First-principles data

Formula, Space group, Case, Theory, Remark, Result, measured
Mg₃ZnTi₂O₈, "R3̄m, No. 166", -, rigid-ion Morse (force field), -, C44 68.82 GPa; νH 0.293; vL (polycrystal) 8.123 km/s; shear sound speed (polycrystalline) 4.396 km/s; Debye temperature ΘD from the average sound velocity 662.2 K, -
Ga2Al3N3P2, R3m, -, DFT-r2SCAN, -, volume 14.2 Å³/atom, -
Ga₂Al₂BP₅, "R3m, No. 160", +1% (101̄0) biaxial strain, DFT-r2SCAN, -, volume 19.0 Å³/atom, -
AgAuGe2Se2S4, Cm, -, rVV10, -, heat of formation -0.20 eV per atom, -
Ba2In2O5, Ima2, -, DFT-PBEsol, -, volume 16.8 Å³/atom, volume 16.97 Å³/atom (diffraction)
Mg3ZnO4, P3m1, -, vdW-DF3-opt1, -, volume 11.9 Å³/atom, -
Sn3CdSSe3, R3m, on the lattice of Pb3CdSSe3, DFT-HSE06, "doubtful: a control may not isolate what it is meant to, or may not be quite as described", computed E_gap 0.74 eV, -
BaZnOS, P3m1, -, DFT-PBEsol, -, lowest zone-centre optic mode frequency (negative when imaginary) 79.63 1/cm; direction-averaged lattice contribution to the thermal conductivity at 300 K 3.817 W/(m·K); phonon thermal conductivity κph in the plane normal to c at 300 K 4.023 W/(m·K); phonon thermal conductivity along the c-axis at 300 K 3.407 W/(m·K); average κL at 300 K (isotopically pure) 3.842 W/(m·K), -